ordered CuAl₀.₅Ga₀.₅Te₂ (I4̄), (1,1) superlattice / LDA / calculated bandgap energy 0.53 eV; vs measured: CuAl0.5Ga0.5Te2 (alloy, I-42d): band gap 1.42 eV (nanostructure)
ordered In₀.₅Ga₀.₅As₀.₂₅P₀.₂₅Sb₀.₅ (P2), (2,2) superlattice / PBEsol / reflectivity R(λ = 589 nm) 38.86 % / 589 nm extinction coefficient 1.169 / refractive index at 193 nm 0.815
NaCdInS₃ (Cm) / TPSSh / calculated bandgap energy 2.23 eV
Ga₂Se₂Te (I4₁md) / PBEsol / heat of formation -0.48 eV/atom
Cs2NiRhS4 (P2/m), 3 + 3 superlattice / r2SCAN / heat of formation -0.76 eV/atom
ordered Ba₀.₅Sr₀.₅Ag₂Pd (Amm2), (1,1) superlattice / PBEsol / density of electronic states g(E) within roughly 0.4 eV on either side of the Fermi level 0.372 states/eV per atom
U2BiSbTe2 (P-4m2), 1 + 1 superlattice / TM / net magnetic moment μ 0.90 μB/atom
FeCo2Ni2Pt (Cm), 2 + 2 superlattice / PET-OMat-S (machine-learned potential) / heat of formation -0.09 eV/atom
NbVCr₄ (F4̄3m), (1,1) superlattice / HSE06 (remark: doubtful: it includes the strain energy of another functional's geometry) / heat of formation 0.77 eV/atom
Y₃TiO (Pm3̄m) / LDA (remark: doubtful) / net magnetic moment μ 0.00 μB/atom
YAuO₂ (P6₃/mmc) / PBEsol / average volume per atom 16.2 Å^3/atom
Nb₅Cu (Cmmm) / PBEsol / density of electronic states g(E) within roughly 0.4 eV on either side of the Fermi level 0.999 states/eV per atom
WMoRuRh (P4/mmm), (2,2) superlattice / PBEsol / average volume per atom 14.4 Å^3/atom
HfZrNi2Ge4 (P4mm) / PBEsol / heat of formation -0.63 eV/atom
Y₂Ir₃Ga (R3̄m) / r2SCAN / C33 283.2 GPa / C44 42.84 GPa / Hill-averaged Poisson ratio 0.331 / vL (polycrystal) 4.543 km/s / polycrystalline shear wave velocity 2.283 km/s / Debye temperature from elastic constants 291.6 K
cubic SrTiO3 (Pm-3m) / r2SCAN / average volume per atom 12.0 Å^3/atom; vs measured: volume 11.91 Å³/atom (diffraction)